DFT results

- wolframite indium tantalate (P2/c), -1% [010] uniaxial strain: GGA-PBEsol strain-induced change in total energy 0.599 meV atom⁻¹, uniaxial tensile stress (negative in compression) -1.588 GPa
- Bi2Pb3Se6 (R-3m): rev-vdW-DF2 average electron effective mass 0.14 m0
- Co3N (P-6m2): PET-OMat-S (machine-learned potential) (remark: without LO-TO splitting) ω_max(Γ) 489 cm⁻¹
- scheelite-type BaWO4 (I41/a), +1.2% shear strain between [110] and [001]: GGA-PBEsol (remark: without LO-TO splitting) ω_max(Γ) 919 cm⁻¹; vs experiment: unstrained BaWO4 (scheelite, tetragonal, I41/a): highest zone-centre phonon 924 cm⁻¹ (powder, Raman)